compound & symmetry & system & lab value & theory & result \\
\hline
Ta2Co & I4/mcm, No. 140 & - & - & DFT (r2SCAN) & compression modulus 237 GPa \\
RbRu2O5(OH) & Cm, No. 8 & - & - & r²SCAN+rVV10 & theoretical density 4.28 g cm⁻³; formation energy with respect to competing phases 32 meV per atom; cohesive energy 4.60 eV atom⁻¹ \\
SrCa2N2 & P-3m1, No. 164 & - & - & AFQMC on cohesion (with the RPA's size correction) & auxiliary-field QMC cohesive energy E_coh 3.70 eV atom⁻¹; relative correlation contribution to the cohesive energy 53 % \\
Li2YScO4 & P2/c, No. 13 & - & - & hybrid DFT (HSE06) & calculated smallest direct gap 5.87 eV \\
K2PtBr6 & P21/c & - & K2PtBr6 (Fm-3m): volume = 30.80 Å³/atom (diffraction) & DFT (PBE) & average volume per atom 33 A^3/atom \\
CsTi2AsTe2 & P4/mmm, No. 123 & double counting: fixed, kelvin: 600 & - & PBEsol+DMFT at 600 K with a fixed double counting & minimum of the magnetic-ion character at the VBM and at the CBM (DMFT, 0 if gapless or if the gap is set by a wide band) 0.0 % \\
LiMg2CoH4 & I-42m, No. 121 & - & - & DFT (PBE) & magnetic moment per atom 0.0 μ_B/atom \\
LuSeCl & P21/m, No. 11 & - & - & DFT (r2SCAN) & average volume per atom 25 A^3/atom \\
PaSiN3 & Pnma & - & - & hybrid DFT (HSE06) & calculated bandgap energy 2.5 eV \\
RbAlS2 & I-4, No. 82 & - & - & hybrid DFT (HSE06) & calculated smallest direct gap 4.08 eV \\
Cs3BiCl6 & R-3c & - & - & r²SCAN+rVV10 & formation enthalpy -2.0 eV atom⁻¹ \\
TlCrSe2 & R-3m, No. 166 & - & - & DFT (r2SCAN) & maximum local magnetic moment 3.01 μB; magnetization 0.37 T; unsigned degree of spin polarisation at EF 77 %; energy advantage of parallel spin alignment over the best alternative arrangement 4 meV per magnetic atom \\
Be2AlF7 & R-3, No. 148 & - & - & DFT (r2SCAN) & high-frequency dielectric constant ε∞ (r2SCAN) 1.72 \\
Ca7Au3 & P63mc, No. 186 & - & - & DFT (r2SCAN) & formation enthalpy -0.6 eV atom⁻¹ \\
CsKPdAs2 & Cmcm, No. 63 & - & - & HSEsol & average volume per atom 30 A^3/atom \\
LiSbS2 & Pna21, No. 33 & - & - & DFT (r2SCAN) & theoretical density 3.66 g cm⁻³ \\